Calculated properties

We ran DFT (LDA) on Br1 Co1 S1 (space group Pmmn, No. 59) and found that its volume is 18.5 A^3/atom. When Mo1 O6 Te1 (space group P4/mmm, No. 123) is calculated with DFT-PBE, the volume is 13.8 A^3/atom. We ran DFT (r2SCAN) on O4 Sc1 Ta1 (space group P-4m2, No. 115) (at the lattice parameters of YTaO4) and found that its hole effective mass (harmonic mean over directions) is 1.536 mₑ. We ran SevenNet-0+D3(BJ) (machine-learned potential) on wurtzite ZnS (uniaxial strain ε = -3% along [11-20]) and found that its volume is 19.3 A^3/atom. Measurements on unstrained ZnS (P63mc) find a volume of 19.81 Å³/atom (diffraction). We ran MACE-MPA-0 (machine-learned potential) on YAlN2 (space group P3m1) and found that its K_0 is 129 GPa. We ran MACE-MPA-0 (machine-learned potential) on ErCo4Si (space group P-6m2) (remark: without LO-TO splitting) and found that its ω_max(Γ) is 376 cm⁻¹. When a two-dimensional structure of Ge5 P6 Si1 (under an in-plane biaxial strain of +4.8%) is calculated with DFT-PBE (remark: doubtful), the CBM effective mass is 0.26 mₑ. When Bi1 Li1 O3 (space group R-3c, No. 167) (+1% isotropic strain within the (0001) plane) is calculated with DFT-PBE, the strain perpendicular to the (0001) plane is -0.878 %. When CdF2 (space group P6222) is calculated with PBE0@PBE, the calculated E_g^dir is 6.581 eV. When CdF2 (Fm-3m) is measured, the smallest direct gap is 8.4 eV. We ran DFT-PBEsol on ordered CoNiSb0.5As1.5 (space group Pmm2, No. 25) (at 20 GPa) and found that its cell parameter a is 3.519 Å, its b-axis length is 4.814 Å, its cell length c is 6.122 Å, its mass per unit volume is 9.315 g cm⁻³, its mean distance to the closest neighbouring atom is 2.321 Å and its Sb-site bond length averaged over the 6 nearest neighbours is 2.428 Å. When ordered In0.25Ga0.25Al0.5Sb (space group Pm, No. 6) is calculated with DFT-PBE (remark: doubtful: the gap is so narrow that the bands may be inverted), the hole effective mass (harmonic mean over directions) is 0.084 mₑ. We ran RPBE on NiF2 (space group P42/mnm) (on the lattice of VF2) (remark: without LO-TO splitting) and found that its ω_max(Γ) is 401 cm⁻¹. When BaAlSn (space group P-6m2) (on the lattice of BaAlGe) is calculated with vdW-DF2 (remark: without LO-TO splitting), the ω_max(Γ) is 358 cm⁻¹. When ordered AlP0.5As0.5 (space group P-4m2, No. 115) is calculated with PET-OMAD-S (machine-learned potential), the K_0 is 76 GPa. When a two-dimensional structure of ordered HfS1.5Se0.5 is calculated with DFT (LDA), the calculated E_g^dir is 0.916 eV. We ran optB88-vdW on ordered Mg0.5Zn0.5Se (space group P4/mmm, No. 123) (remark: doubtful) and found that its average DOS within approximately ±0.2 eV of the Fermi level is 0.150 states/eV per atom.